DFT results

| Crystal | Space group | Case | Method | Remark | Result | experiment |
|---|---|---|---|---|---|---|
| Ga2Al2P3N | P3m1 | - | DFT (r2SCAN) | - | lowest q = 0 optical phonon frequency ν_opt (minus sign if imaginary) 69.53 cm^-1 | - |
| SnZn3TeSe3 | Pm | - | rSCAN | - | calculated lowest direct bandgap 1.635 eV | - |
| V-Au compound V2Au | C2/m | -1.6% uniaxial strain along [001] | DFT-PBEsol | without LO-TO splitting | highest-frequency Γ mode without LO–TO splitting 312 cm^-1 | - |
| YAgAl | P-6m2 | - | DFT (r2SCAN) | - | D(E) averaged from about 0.4 eV below to about 0.4 eV above EF 0.512 states/eV per atom; unscreened plasma energy averaged over polarisation directions 3.505 eV; Drude ħω_p (ab-plane component) 3.410 eV; ωp ∥ c 3.686 eV; direction-averaged resistivity scaling figure of merit (ρ0λ) 22.55 10⁻¹⁶ Ω m²; ρ0λ within the basal plane 25.59 10⁻¹⁶ Ω m² | - |
| cadmium selenide CdSe | R3m | - | DFT-PBEsol | - | calculated band gap Eg 0.5 eV | CdSe (hexagonal (α)): band gap 1.7 eV (direct) |
| InCl | Cmcm | - | DFT (r2SCAN) | without LO-TO splitting | highest-frequency Γ mode without LO–TO splitting 134 cm^-1 | - |
| NaLi2SbBr6 | R-3 | - | PET-OMat-S (machine-learned potential) | - | mean atomic volume 30 A^3/atom | - |
| potassium copper sulfide KCuS | Cmcm | - | DD-r2SCANH+SOC | - | calculated band gap Eg 2.0 eV | - |
| indium chromium oxide InCrO2 | R-3m | +0.5% biaxial strain in the (11-20) plane | hybrid DFT (HSE06) | doubtful | calculated band gap Eg 0.7 eV | - |
| Ti3VC2Si2 | P3m1 | - | MACE-MPA-0 (machine-learned potential) | - | lowest q = 0 optical phonon frequency ν_opt (minus sign if imaginary) 111.1 cm^-1 | - |
| ordered CuGa0.5Al0.5Se0.5S1.5 | P1 | - | PET-OMAD-S+D3(BJ) (machine-learned potential) | - | incompressibility 88 GPa | - |
| SrAg2Te2 | P-3m1 | - | DFT (LDA) | - | enthalpy of formation -0.7 eV per atom | - |
| barium gallium oxide Ba2Ga2O5 | C2/m | - | r2SCAN+D3(BJ)-ATM | - | enthalpy of formation -2.5 eV per atom | - |
| Mg4ZnSe2Te3 | R3m | - | DFT (r2SCAN) | - | lowest q = 0 optical phonon frequency ν_opt (minus sign if imaginary) 27.49 cm^-1 | - |
| Ta-Fe-Ni compound TaFe3Ni2 | Fmm2 | - | DFT-PBEsol | - | mean atomic volume 12 A^3/atom | - |
| yttrium gold carbide YAuC2 | Amm2 | - | DFT (LDA) | doubtful: it relaxed to a cell whose proportions differ from the given one's by over 8% | enthalpy of formation 0.2 eV per atom | - |
| AgGe2P3 | Cm | - | AM05 | - | calculated band gap Eg 0.0 eV | - |
| Ba2SrLa3Ca6 | I4mm | - | DFT (r2SCAN) | - | enthalpy of formation 0.1 eV per atom | - |
| W2Ru2CN | Imm2 | on the lattice of Ti2Ru2CN | optB88-vdW | - | D(E) averaged from about 0.2 eV below to about 0.2 eV above EF 0.624 states/eV per atom | - |
| cesium potassium bismuth fluoride CsK2BiF6 | R3 | - | r2SCAN+D3(BJ)-ATM | doubtful | hole effective mass mh* harmonically averaged over directions 3.554 m_e | - |
| Pb2MgSnTe4 | R3m | +1% biaxial strain in the (11-20) plane | hybrid DFT (HSE06) | - | strain along the (11-20) plane normal -0.866 % | - |
| scheelite-type ScVO4 | I41/a | +2% biaxial strain in the (110) plane | DFT (r2SCAN) | - | mean atomic volume 11 A^3/atom | unstrained ScVO4 (I41/amd): volume 11.79 Å³/atom (296 K, diffraction) |
| TaNi5 | F-43m | +1.2% uniaxial strain along [111] | DFT-PBEsol | - | calculated band gap Eg 0.0 eV | - |
| AuCuHgSiS4 | I-4 | - | hybrid DFT (HSE06) | - | CBM effective mass 0.18 m_e | - |
| ordered Ga0.75Al0.25N | P3m1 | +1.2% biaxial strain in the (0001) plane | vdW-DF3-opt2 | - | calculated band gap Eg 2.1 eV | Ga0.75Al0.25N (alloy, P63mc): band gap 3.95 eV (film, 106 nm, 300 K, spectroscopic ellipsometry) |
| ordered SnSSe0.5Te0.5 | P3m1 | +1% uniaxial strain along [1-100], other dimensions held | DFT (LDA) | - | D(E) averaged from about 0.2 eV below to about 0.2 eV above EF 0.232 states/eV per atom | - |
| B2 VRu | - | +3% biaxial strain in the (110) plane | DFT (r2SCAN) | - | mean atomic volume 14 A^3/atom | unstrained VRu (Pm-3m): volume 13.37 Å³/atom (diffraction) |
| scandium bismuth gallium oxide Sc2BiGaO | P4/mmm | - | MACE-MPA-0 (machine-learned potential) | - | mean atomic volume 19 A^3/atom | - |
| cesium gold cadmium telluride CsAuCdTe2 | Cmme | - | DFT-PBEsol | - | one-third of the trace of the high-frequency dielectric tensor 6.759; long-wavelength index of refraction (isotropic average) 2.600 | - |
| Sr4In6O12Te | I-43m | - | DFT (LDA) | - | calculated band gap Eg 0.9 eV | - |
| NiSe | R-3m | - | DFT (LDA) | - | mean atomic volume 17 A^3/atom | NiSe (P63/mmc): volume 15.51 Å³/atom (diffraction) |
| Ag2PbSiTe4 | I-42m | - | vdW-DF-cx | - | calculated lowest direct bandgap 0.884 eV | - |